We ran DFT (PBEsol) on a neutral Au vacancy (next to 4 Bi, 3 In and 1 Sb) in Au4In4Bi3Sb (Cm) (36-atom cell) and found that its mean outward NN displacement Δr around the defect is -0.140 Å and its max. displacement of host atoms is 0.234 Å. We ran DFT (PBEsol) on tetragonal Ti8Ir2AgAu (I4/mmm, no. 139) and found that its D(E) averaged from about 0.4 eV below to about 0.4 eV above EF is 0.610 states/eV per atom and its Ti4IrAu–Ti4IrAg mixing energy (P4/mmm endmembers as reference) is -3.050 meV/atom. We ran DFT (r2SCAN) on Nb3Mo3Pt2 (R32) and found that its Mo3Pt–Nb3Pt mixing energy (Pm-3n endmembers as reference) is -18.84 meV/atom. We ran N12 on Lu_{Hf} in tetragonal perovskite SrHfO3 (substituted fraction x = 1/6) and found that its total magnetic moment per cell is 1.001 Bohr magnetons and its maximum spin magnetic moment on a single atom is 0.185 Bohr magnetons. When neutral V_{C} (site 2 of 3) in tetragonal NbSi4C5 (I-4m2, no. 119) (50-atom simulation cell, with respect to the elemental phases) is calculated with SCAN+rVV10 (remark: doubtful: it includes the strain energy of another functional's geometry), the defect formation enthalpy ΔHf is 4.36 eV. When ThSi2-type YSi2 (I4_1/amd, no. 141) is calculated with DFT (PBEsol), the D(E) averaged from about 0.4 eV below to about 0.4 eV above EF is 0.424 states/eV per atom. We ran hybrid DFT (HSE06) on trigonal BiGaTeO6 (P312, no. 149) and found that its calculated lowest direct bandgap is 3.832 eV and its directional harmonic mean hole mass ⟨1/mh*⟩⁻¹ is 0.559 mₑ. Experiment gives it a band gap of 3.49 eV (298 K, UV-vis diffuse reflectance). When neutral V_{Mg} in trigonal MgLaNi2Ga2 (P-3m1, no. 164) (24-atom supercell) is calculated with optPBE-vdW, the D(E) averaged from about 0.4 eV below to about 0.4 eV above EF is 0.662 states/eV per atom. When the (010) surface of orthorhombic Zn2HfO4 (Pbam, no. 55) (film 4.8 angstroms in thickness) is calculated with DFT (r2SCAN), the specific surface energy is 0.56 J/m^2. When the (001) surface of Ti5In6 (Immm) (6.6 Å film) is calculated with DFT (r2SCAN), the D(E) averaged from about 0.2 eV below to about 0.2 eV above EF is 1.277 states/eV per atom. When TaMoS4 (Pc) is calculated with rVV10, the D(E) averaged from about 0.4 eV below to about 0.4 eV above EF is 0.502 states/eV per atom, the Voigt–Reuss–Hill shear modulus is 32.82 GPa, the Hill-averaged Young's modulus is 82.34 GPa and the Hill-averaged Poisson ratio is 0.254. We ran r2SCAN+D3(BJ) on triclinic Ag2VAsO6 (P-1, no. 2) and found that its calculated widest DOS gap near the Fermi level EF is 1.697 eV and its calculated energy separation between the highest filled and lowest empty states is 1.697 eV. When cubic Sc4P3N (Pm-3m, no. 221) is calculated with hybrid DFT (HSE06), the calculated band-gap energy is 0.00 eV. We ran DFT (r2SCAN) on B_{Si} in tetragonal AgCuZnSiTe4 (I-4, no. 82) (substituted fraction x = 1/4) and found that its unit-cell parameter a is 5.996 Å, its lattice parameter c is 12.24 Å, its average of the 4 shortest interatomic distances from the doping site is 2.325 Å and its relative change in volume per atom is -2.482 %. When TaTi4WRu6 (Imm2) is calculated with PET-OMat-S (machine-learned potential), the Voigt–Reuss–Hill shear modulus is 79.91 GPa, the Hill-averaged Young's modulus is 214.2 GPa, the highest Γ-point phonon frequency of the simulation cell is 278.9 cm^-1, the Ta5WRu6–Ti5WRu6 mixing energy (Immm endmembers as reference) is 21.30 meV/atom, the Hill-averaged Poisson ratio is 0.340 and the longitudinal acoustic velocity (polycrystalline average) is 5.533 km s⁻¹. When monoclinic Ta2NbSe6H3 (Cm, no. 8) is calculated with r2SCAN+D3(BJ), the compression modulus is 54 GPa.